At the r2SCAN+U+rVV10 level, the rubidium manganese bromide Rb4Mn3Br12 (#12) shows a formation energy of -1.45 eV/atom.

According to r²SCAN, CsMn2AsPo (I4mm) has a net magnetic moment of 0.00 μB/atom.

According to GGA-PBE, the Sc-Ni-Be-Al compound ScNiBeAl (#216) has a volume of 13.6 Å³/atom.

According to r²SCAN, the Pd-Pt-Au compound PdPtAu (#129) has a centre of the filled Au d states of -4.13 eV.

At the r²SCAN level, the lithium thallium aluminum fluoride LiTlAlF5 (#9) shows a formation energy of -3.20 eV/atom.

According to r²SCAN, Ba2TiVO6 (P4/mmm) has a largest atomic moment of 0.80 μB, a magnetisation of 0.09 T, a size of the spin polarisation at Fermi level of 100 % and a lead of parallel spins over the best other order of 10 meV per magnetic atom.

According to HSE06+D3, FrAlHBr3 (Pnma) has a net magnetic moment of 0.00 μB/atom.

According to r²SCAN, Rb3BiF6 (P-31c) has a formation energy of -2.80 eV/atom.

According to r²SCAN, the Na-Li-Ba compound NaLi4Ba (#216) has a formation energy of 0.02 eV/atom.

At the r²SCAN level, the thallium iron chloride Tl3FeCl5 (#140) shows a volume of 28.4 Å³/atom. Experiment gives Tl3FeCl5 (I4/mcm) a volume of 28.89 Å³/atom (diffraction).

At the r²SCAN level, LiNbO3-type MgTiO3 shows a density of 3.92 g/cm³, an energy above competing phases of 21 meV/atom and a cohesive energy of 6.20 eV/atom. As measured, MgTiO3 (geikielite, R-3) has a density of 3.895 g/cm³.

At the r2SCAN+rVV10 level, Cs3FeSe2I2 (Immm) shows a volume of 43.5 Å³/atom.

At the r2SCAN+rVV10 level, Bi3O4Br (#123) shows a bulk modulus of 74 GPa.

At the r2SCAN+rVV10 level, LaICl3 (P21/m) shows a formation energy of -2.24 eV/atom.

According to GGA-PBE, half-Heusler TiCoSb (#216) has a density of 7.42 g/cm³ and a cohesive energy of 4.99 eV/atom.

According to rev-vdW-DF2, GeH2Cl2 (#36) has a calculated band gap of 4.59 eV.

At the r²SCAN level, NaSiH3 (#8) shows a volume of 14.6 Å³/atom.

At the an optimally tuned hybrid (PBE-based) level, Li2ZnB2O5 (#4) shows a tuned share of exact exchange at short range of 34.7 % and a spread of the Wannier function that it's tuned on of 0.82 Å².

According to r²SCAN, the lithium scandium aluminum silicide LiSc3Al3Si2 (#189) has a formation energy of -0.57 eV/atom.

At the r2SCAN+rVV10 level, the sodium lanthanum molybdenum sulfide Na3La3Mo20S46 (#1) shows a net magnetic moment of 0.00 μB/atom.

At the GGA-PBE level, the vanadium rhenium boride V5Re2B8 (#71) shows a volume of 9.1 Å³/atom.

According to r²SCAN, BeCN2 (#122) has a shear modulus of 55 GPa and a Young's modulus of 143 GPa.

According to r²SCAN, Cm2Ti2O7 (Fd-3m) has a formation energy of -3.48 eV/atom.

At the r²SCAN level, TlFeO2 (R32) shows a net magnetic moment of 0.00 μB/atom.

According to r²SCAN, the sodium cadmium fluoride NaCd2F5 (#15) has a shear modulus of 19 GPa and a Young's modulus of 53 GPa.

According to r2SCAN+U+rVV10, MnBrCl (#31) has a formation energy of -1.41 eV/atom.

At the r²SCAN level, the potassium zinc tungsten oxide K2Zn2W3O12 (#146) shows a net magnetic moment of 0.00 μB/atom.

According to r2SCAN+rVV10, Pt2HgPo3 (#164) has a volume of 26.5 Å³/atom.

At the GGA-PBE level, the magnesium beryllium boride Mg5Be2B12 (#10) shows a bulk modulus of 141 GPa.

According to r2SCANh, the lanthanum chromium oxide LaCrO3 (#62) has a band gap by r2SCANh of 3.85 eV and an excess of the least direct gap over the band gap by r2SCANh of 0.03 eV. Measurements on it find an optical gap of 3.4 eV (orthorhombic, optical measurement).

At the r2SCAN+U level, Ba3Ni2O4(PO4)2 (#12) shows a formation energy of -2.30 eV/atom.

According to HSE, the lead tin fluoride PbSnF6 (#148) has a volume of 14.1 Å³/atom.